{"compound": "α-trilithium nitride", "method": "HSE06@PBE", "calculated smallest direct gap [eV]": 2.303}
{"compound": "Al4P3As", "space_group": "Amm2", "system": "neutral As vacancy, under -1% of biaxial strain in the (001) plane, 32-atom cell, from the pure elements", "method": "DFT (PBE)", "ΔEf [eV]": 3.61}
{"compound": "monoclinic LuSc2N3", "space_group": "C2/m", "system": "barium substituting for lutetium, 1 in 5", "method": "DFT (PBE)", "remark": "doubtful: the moment doesn't fit the electron count, so bands are partly filled on this k-mesh", "total magnetic moment per cell [μB]": 0.778, "maximum site-projected spin moment [μB]": 0.174}
{"compound": "hexagonal ZrMoN2", "space_group": "P-6m2", "method": "DFT (PBE)", "atomic volume [A^3/atom]": 11.0}
{"compound": "wurtzite magnesium telluride (10-10) surface", "system": "7.9 Å film", "method": "HSE06@PBE", "ionization energy [eV]": 6.30}
{"compound": "cubic MgZnSc4Se8", "space_group": "F-43m", "method": "DFT (PBEsol)", "mixing enthalpy with respect to I41/amd MgSc2Se4 and I41/amd ZnSc2Se4 [meV per atom]": 2.547, "directional harmonic mean hole mass ⟨1/mh*⟩⁻¹ [m_0]": 0.329}
{"compound": "orthorhombic InAl2N3", "space_group": "Cmc21", "system": "mercury substituting for indium, 1 in 6", "method": "DFT-LDA", "total magnetic moment per cell [μB]": 1, "maximum site-projected spin moment [μB]": 0.328}
{"compound": "monoclinic HfTiO4 (hafnium titanate)", "space_group": "P21/c", "system": "(0 0 1) surface plane, 10.4 Å film", "method": "DFT (PBE)", "electron affinity (EA) [eV]": 3.85}
{"compound": "rhombohedral LaY3Zr4O14", "space_group": "R-3m", "method": "SevenNet-0+D3(BJ) (machine-learned potential)", "atomic volume [A^3/atom]": 13.6}
{"compound": "BN", "system": "Sn substituting for B in a sheet, under +1.6% of biaxial strain in its plane, 1 in 16", "method": "PBEsol+D3(BJ)", "total magnetic moment per cell [μB]": 1, "maximum site-projected spin moment [μB]": 0.197}
{"compound": "c-boron monoarsenide", "method": "SevenNet-l3i5 (machine-learned potential)", "atomic volume [A^3/atom]": 14.0, "experimental value": "volume = 13.63 Å³/atom (diffraction)"}
{"compound": "face-centered cubic elemental tin (0 0 1) surface", "system": "9.5 Å film", "method": "DFT-LDA", "remark": "doubtful", "vacuum work function [eV]": 4.35, "experimental value": "Sn (β, tetragonal, I41/amd): work function = 4.38 eV (photoelectric)"}
{"compound": "monoclinic TaWSSe3", "space_group": "Pm", "method": "LDA+SOC", "D(E) averaged from about 0.4 eV below to about 0.4 eV above EF [states/eV per atom]": 0.360}
{"compound": "rhombohedral ZnCdSe2", "space_group": "R3m", "method": "PET-OMat-S (machine-learned potential)", "formation enthalpy [eV/atom]": -0.64}
{"compound": "ilmenite-type MnNiO3 (0001) surface", "space_group": "R-3", "system": "13.7 Å film", "method": "DFT (PBE)", "remark": "not the ground state; doubtful", "ionization energy [eV]": 5.05}
{"compound": "monoclinic ZrSnSi2O8", "space_group": "Cm", "method": "r2SCAN meta-GGA", "remark": "doubtful: it includes the strain energy of another functional's geometry", "mixing enthalpy with respect to Fmm2 ZrSi3O8 and Fmm2 ZrSn3O8 [meV per atom]": -9.229}